Calculated properties

Ca2GeSe4 [Pnma] by r²SCAN → V/N 29.1 Å³/atom
Cu3Mg2Ge [R-3m] by r²SCAN → V/N 14.5 Å³/atom
PaB12 [Fm-3m], gap: HSE06, wavelength: 385, period: 100, width: 30, height: 150 by r2SCAN, with independent particles → n_film(385 nm) 3.50, extinction coefficient k of the film at 385 nm 2.69
Al3SbTe3 [Pmm2] by r2SCAN+rVV10 → bulk modulus B0 36 GPa
CsAsTe [P-42_1c] by HSE → calculated Eg (direct) 2.37 eV
HfTa2Cu [P4/nmm] by r²SCAN → V/N 17.4 Å³/atom
CAsOF7 [P2_1/m] by HSE → calculated Eg (direct) 7.45 eV
Zn6La2Ge3 [P-62m] by r²SCAN → bulk modulus B0 82 GPa
CuBiO2 (100) surface [Pbca] by r2SCAN+U → valence band maximum below the vacuum level 4.35 eV
Dy6TeO12 [R-3] by r²SCAN → V/N 13.5 Å³/atom
Ac2CuSbSe5 [Pnma] by HSE → calculated E_gap 1.37 eV
CuCrO2 [R-3m] by HSE → calculated Eg (direct) 3.51 eV [experiment: smallest direct gap = 3.24 eV (powder, 295 K, diffuse reflectance)]